We ran optB88-vdW on ZrHfBr8 (space group P2) and found that its formation energy is -1.8 eV/atom.

We ran r²SCAN on P replacing O (PO) (next to 1 W) in MoWO6 (space group P4cc) (1 in every 24 substituted) (remark: doubtful: the moment doesn't fit the electron count, so bands are partly filled on this k-mesh) and found that its net spin moment of the cell is 1.445 μB and its largest spin moment on one atom is 0.678 μB.

We ran GGA-PBE on In replacing Si (InSi) in SnMg2SiO6 (space group R3) (1 in every 4 substituted) and found that its net spin moment of the cell is 1 μB and its largest spin moment on one atom is 0.070 μB.

We ran GGA-PBE on a neutral vacancy on the Ga sublattice (VGa) (site 2 of 2) in Ga2InAl3N6 (space group P1) (periodic cell with 36 atoms) and found that its mean outward shift of the defect site's first shell of neighbours is 0.264 Å and its largest shift of a host atom is 0.292 Å.

When WV3Ti6Si6 (space group P312) is calculated with GGA-PBE (remark: doubtful: the average over energy may be far from the value at the Fermi level itself, and can even change the other way), the density of states within about 0.4 eV of the Fermi level is 0.710 states/eV per atom.

When a MnP-type NiSi(1 0 0) slab (10.2 Å slab) is calculated with RPBE, the density of states within about 0.2 eV of the Fermi level is 0.395 states/eV per atom.

When rock-salt NbC (space group Fm-3m) is calculated with SevenNet-0 (machine-learned potential), the formation energy is -0.5 eV/atom. In experiments on it, the formation enthalpy is -33.7 kcal/mol (cubic face-centered).

We ran GGA-PBEsol on TiO (space group P-62m) and found that its density of states within about 0.4 eV of the Fermi level is 0.206 states/eV per atom.

When TiOBr (space group Pmmn) is calculated with r2SCAN+rVV10, the density of states within about 0.2 eV of the Fermi level is 0.543 states/eV per atom.

When a two-dimensional crystal of MoSeTe (space group P63mc) (2-layer stack) is calculated with PET-OMAD-S+D3(BJ) (machine-learned potential), the cleavage energy is 1.1 J/m2.

We ran PBE+D3(BJ) on an α-Li2O(1 1 1) slab (10.6 Å slab) and found that its ionization energy is 3.9 eV.

When a hexagonal delafossite CuScO2(11-20) slab (8.0 Å slab) is calculated with HSEsol, the calculated band gap is 3.4 eV. In experiments on bulk CuScO2 (3-layer polytype, R-3m), the optical gap is 3.88 eV (powder, UV-vis absorption spectra).

When a rock-salt AgCl(0 0 1) slab (space group Fm-3m) (21.8 Å slab) is calculated with r²SCAN, the mean distance to the nearest neighbour is 2.755 Å, the distance between the film's outermost nuclei is 19.59 Å and the shortest distance between two atoms is 2.716 Å.

We ran GGA-PBE on a neutral vacancy on the Te sublattice (VTe) (3-fold site) in a sheet of Sb2Te3 (periodic cell with 35 atoms) and found that its height between the outermost atoms is 7.379 Å, its mean outward shift of the defect site's first shell of neighbours is -0.067 Å and its largest shift of a host atom is 0.101 Å.

When a Ga2In3(1 0 0) slab (space group I4/mmm) (6.9 Å slab) is calculated with GGA-PBE, the work function is 4.1 eV.

We ran vdW-DF on a neutral O vacancy (site 2 of 4) in SnSiO4 (space group P21) (24-atom cell, from the pure elements) (remark: doubtful: it includes the strain energy of another functional's geometry) and found that its formation energy is 3.2 eV.

We ran GGA-PBE on AlGaF6 (space group R-3) and found that its volume is 12 Å³/atom.

We ran r²SCAN on a NiAs-type VP(11-20) slab (space group P63/mmc) (12.4 Å slab) and found that its density of states within about 0.2 eV of the Fermi level is 0.820 states/eV per atom.

We ran CHGNet 0.3.0 (machine-learned potential) on the (010) surface of FeNiB2 (space group Amm2) (8.7 Å film) and found that its surface energy is 1.5 J/m2.

We ran GGA-PBE on a neutral vacancy on the O sublattice (VO) (site 1 of 6) in ZrHf3O8 (space group Amm2) (24-atom cell, chemical potentials of the pure elements) and found that its formation energy is 6.1 eV.

When a two-dimensional crystal of 2H-TaS2 (2-layer stack) is calculated with r²SCAN, the density of states within about 0.2 eV of the Fermi level is 0.727 states/eV per atom.

When a sheet of Ti2WSSe5 is calculated with r²SCAN, the formation energy is -1.0 eV/atom.

When a GaAgSbCl(11-20) slab (space group R3m) (6.5 Å slab) is calculated with HSE06+D3(BJ), the calculated band gap is 1.8 eV.

We ran BLYP on a neutral vacancy on the Cl sublattice (v_Cl) (6-fold site) in Suzuki-type VLi6Cl8 (periodic cell with 30 atoms) and found that its net spin moment of the cell is 7 μB and its largest spin moment on one atom is 2.438 μB.

We ran GGA-PBE on a trigonal GeSb2Te4(10-11) slab (7.5 Å slab) and found that its mean distance to the nearest neighbour is 2.838 Å, its distance between the film's outermost nuclei is 8.101 Å and its shortest distance between two atoms is 2.741 Å.

We ran GGA-PBE on SnAl3 (space group I4/mmm) and found that its formation energy is 0.2 eV/atom.

When a monoclinic HfO2(0 0 1) slab (space group P21/c) (5.2 Å slab) is calculated with GGA-PBEsol, the mean distance to the nearest neighbour is 1.978 Å, the distance between the film's outermost nuclei is 4.450 Å and the shortest distance between two atoms is 1.967 Å.

When a CdTe(1 1 0) slab (9.3 Å slab) is calculated with HSE06@PBE, the calculated band gap is 2.0 eV. In experiments on bulk CdTe (sphalerite, F-43m), the band gap is 1.5 eV (at Γ).

When GaAl5As6 (space group Cm) is calculated with r²SCAN, the lattice constant a is 14.89 Å, the lattice constant b is 4.006 Å, the lattice constant c is 9.561 Å and the β of the conventional cell is 105.8 °.

When Cs3P2Cl9 (space group P-3m1) is calculated with r²SCAN (remark: doubtful), the mean electron effective mass is 0.58 m_e.

We ran GGA-PBE on Si substituting for Ge (next to 3 Pd and 6 Ti) in TiPdGe (space group P31m) (1 in 9) and found that its density of states within about 0.4 eV of the Fermi level is 0.659 states/eV per atom.

When Sn2TeSe (space group P4/mmm) is calculated with PET-MAD-S 1.6 (machine-learned potential), the bulk modulus is 43 GPa.